- WTiLi2O6 [R3, no. 146]: PET-OMAD-S (machine-learned potential) B_0 117 GPa
- SnPtS4 [P3m1]: PBE+D3(BJ) B_0 44 GPa
- Ru2NbTi [P4/mmm, no. 123]: MACE-MPA-0 (machine-learned potential) B_0 221 GPa
- rock-salt TiC [Fm-3m, no. 225]: GFN1-xTB (tight binding) B_0 273 GPa; vs experiment: bulk modulus = 242.2 GPa (NaCl structure, from elastic constants)
- luzonite-type Ga3InAs4: RPBE B_0 51 GPa
- cubic perovskite SnRbI3: r2SCAN meta-GGA B_0 17 GPa
- AlTi4CN4 [R3m, no. 160]: PET-OMat-S (machine-learned potential) B_0 256 GPa
- cubic ScN: DFT-LDA B_0 227 GPa; vs experiment: bulk modulus = 221 GPa (powder, synchrotron XRD in a diamond anvil cell to 53.9 GPa)